Mg<sub>3</sub>Cd<sub>2</sub>BeSe<sub>6</sub> (#156) by LDA -> mean atomic volume 24.4 Å3/atom
Sr2STe (P4/nmm) by r²SCAN (remark: doubtful: the cell is unstable against strain in DFT) -> stiffness matrix element C11 -129.8 GPa, stiffness matrix element C12 202.2 GPa, stiffness matrix element C13 18.35 GPa, stiffness matrix element C33 50.82 GPa, stiffness matrix element C44 4.94 GPa
MgGeIn2O5 (P3m1), on the lattice of CdGeIn2O5 by LDA (VWN) -> calculated direct gap E<sub>g</sub>,dir 1.063 eV
C<sub>12</sub>H<sub>12</sub>Br<sub>2</sub>Cl<sub>2</sub>CuN<sub>2</sub> (#2), under biaxial strain of +1.5% in the (001) plane by r2SCAN+D4 -> highest spin moment of any atom 0.546 Bohr magnetons
Sc<sub>5</sub>HfAg<sub>4</sub> (#123) by MGGAC -> calculated band-gap energy 0.00 eV
SbN<sub>9</sub> (#148) by r2SCAN+D3(BJ) -> mean atomic volume 14.0 Å3/atom
cubic barium metatitanate, under biaxial strain of -2.4% in the (001) plane by r²SCAN -> mean atomic volume 12.4 Å3/atom [experiment: unstrained BaTiO3 (Pm-3m): volume 12.89 Å³/atom (diffraction)]
CH6BF4N3 (R3m), at 2 GPa by rVV10 (remark: doubtful) -> direction-averaged hole mass m<sub>h</sub> (harmonic mean) 3.016 mₑ
Al6Te2S (C2/m) by PBEsol -> mean density of states in a window of roughly ±0.2 eV centred on E<sub>F</sub> 0.375 states/eV per atom
YSc<sub>4</sub>Mn<sub>5</sub> (#123) by r²SCAN -> mean density of states in a window of roughly ±0.2 eV centred on E<sub>F</sub> 1.198 states/eV per atom, spin polarization P close to the Fermi level -58.69 %, highest spin moment of any atom 3.554 Bohr magnetons
FeIr<sub>2</sub>Co (#59), +2% (001) biaxial strain, out-of-plane dimension fixed by PBEsol (remark: doubtful) -> mean density of states in a window of roughly ±0.2 eV centred on E<sub>F</sub> 1.276 states/eV per atom, E<sub>strain</sub> 20.33 meV per atom
Ca<sub>2</sub>ZnNSb (#11), under biaxial strain of +0.5% in the (100) plane by optB88-vdW -> E<sub>strain</sub> 0.383 meV per atom, average of the two in-plane principal stresses (tension taken as positive) 0.552 GPa